BeP2O6 [I-42m] by DFT (PBE) -> mean atomic volume 16.0 Å3/atom [experiment: BeP2O6 (P21/c): volume 11.51 Å³/atom (diffraction)]
LiBeAsO3 [P2_1] by HSE06 hybrid DFT -> mean atomic volume 11.7 Å3/atom
tribarium diantimonide [P-3m1] by r2SCAN+rVV10 -> mean atomic volume 44.0 Å3/atom
Ni9O10 [Cmmm] by r2SCAN+U -> mean atomic volume 9.4 Å3/atom
SrBiSb [P2_1/m] by r2SCAN meta-GGA -> mean atomic volume 33.8 Å3/atom
CsBS2 [Immm] by r2SCAN+rVV10 -> mean atomic volume 29.6 Å3/atom
YRh3Tl2 [C2/m] by r2SCAN meta-GGA -> mean atomic volume 18.1 Å3/atom
Be4GaNTe4 [I-4] by r2SCAN meta-GGA -> mean atomic volume 19.9 Å3/atom